Calculations on CuY$_{2}$BaO$_{5}$ [Immm, no. 71] with PBEsol yield an enthalpy of formation of -2.75 eV/atom. Experiment gives CuY2BaO5 (orthorhombic Pnma) a formation enthalpy of -2656 kJ/mol (298 K, dissolution calorimetry).